Within PET-OMat-S (machine-learned potential), W4MoN5 (space group P-6m2, No. 187) is found to have an arithmetic mean of the Voigt and Reuss shear moduli of 133.8 GPa, a Young's modulus E in the Hill approximation of 356.9 GPa, an elastic tensor component C11 of 601.9 GPa, an elastic tensor component C12 of 217.9 GPa, an elastic tensor component C13 of 258.3 GPa and an elastic tensor component C33 of 557.0 GPa.
V4Mo3Rh (space group P4/mmm, No. 123) was studied in TM, where its reflectivity R(λ = 589 nm) equals 62.38 %, its refractive index n (λ = 589 nm) equals 3.319, its k at 589 nm equals 4.079, its refractive index n (λ = 193 nm) equals 0.770 and its k at 193 nm equals 2.690.
Ta2W4C3N3 (space group P3m1) was studied in LDA (remark: doubtful: it includes the strain energy of another functional's geometry), where its formation energy per atom equals -0.61 eV/atom.
ZrFeCoSi (space group P4222, No. 93) was studied in PBEsol, where its mean atomic volume equals 12.8 Å3/atom.
Within rigid-ion Morse (force field), anticotunnite Li2O (uniaxial strain ∥ [001]: +0.75%) is found to have a mean atomic volume of 7.8 Å3/atom. Measurements on unstrained Li2O (Fm-3m) find a volume of 8.26 Å³/atom (diffraction).
PdSiS (space group Pca21, No. 29) was studied in MACE-MPA-0 (machine-learned potential), where its lowest q = 0 optical phonon frequency ν_opt (minus sign if imaginary) equals 84.15 cm-1.
Within HSE06, Li2TlGaSe4 (space group I-42m) (+1.5% shear strain between [001] and [110]) is found to have a theoretical bandgap energy of 1.58 eV.
Within PBEsol, Sr2Ti2Sb2OF2 (space group I4/mmm, No. 139) ((001)-plane biaxial strain: +2.25%, cell clamped out of plane) is found to have a DOS near EF (about ±0.2 eV) of 0.416 states/eV per atom, an E_strain of 12.45 meV atom⁻¹ and an avg. in-plane stress (+ = tension) of 4.355 GPa.
K3Ag2AuAs2 (space group C2/m, No. 12) (-2.4% (001) biaxial strain) was studied in PBEsol, where its mean atomic volume equals 25.9 Å3/atom.
Within rMS-RPBEl, Ba2PdSe (space group R-3m) is found to have a formation energy per atom of -1.19 eV/atom.
Within r2SCAN, LaMnAl6 (space group P4/mmm, No. 123) (spin-unpolarized) is found to have a mean atomic volume of 19.0 Å3/atom.
Cr2Te2BrI (space group Pmm2, No. 25) (antiferromagnetic order between adjacent (010) planes) was studied in rev-vdW-DF2, where its total magnetic moment per atom equals 0.01 μB/atom.
CO2 (space group R-3m, No. 166) was studied in r2SCAN+rVV10, where its median optical transition energy equals 10.01 eV.
Within r2SCAN, In2MoO6 (space group I-42m, No. 121) is found to have a mean atomic volume of 12.9 Å3/atom.
Mg4Nb4FeRu3Ni4 (space group P-43m) was studied in r2SCAN, where its DOS near EF (about ±0.4 eV) equals 0.727 states/eV per atom.
Within r2SCAN, güggenite (MgCu2O3) (uniaxial strain ∥ [100]: +0.5%) is found to have a mean atomic volume of 9.9 Å3/atom. In the lab, unstrained MgCu2O3 (Pmmn) shows a volume of 9.94 Å³/atom (diffraction).
Within PBEsol, In3ScO6 (space group R-3) (+5.4% shear strain between [11-20] and [0001]) is found to have an electron band mass of 0.25 m_0.
Hf4AuCdC2 (space group P-6m2, No. 187) (constrained to the Hf4AuZnC2 lattice) was studied in r2SCAN, where its avg. NN distance rNN equals 2.428 Å and its average nearest-neighbor distance at the 12-coordinate Cd site equals 3.159 Å.
EuPd5 (space group P6/mmm, No. 191) was studied in PET-OMat-S (machine-learned potential), where its compression modulus equals 116 GPa.
Within r2SCAN, Ta2Ir5Mn (space group Amm2, No. 38) is found to have a DOS near EF (about ±0.2 eV) of 0.428 states/eV per atom, a spin polarization ratio near the Fermi energy of 4.45 % and a maximum local spin moment of 3.334 μB.
Ca3Hf2Se7 (space group I4/mmm, No. 139) was studied in HSE06, where its theoretical direct band gap equals 1.211 eV.
Within PET-MAD-S 1.6 (machine-learned potential), σ-Ta2Al (space group P42/mnm) (+1% uniaxial strain along [100], other dimensions held) is found to have an E_strain of 1.537 meV atom⁻¹ and a uniaxial normal stress (compression negative) of 2.913 GPa.
Within r2SCAN, Mn2O3 (space group R-3) (-1% biaxial strain in the (0001) plane) (remark: without LO-TO splitting) is found to have an ω_max(Γ) of 608 cm-1.
Within rev-vdW-DF2, TiPt2Al (space group P4/mmm, No. 123) (remark: without LO-TO splitting) is found to have an ω_max(Γ) of 332 cm-1.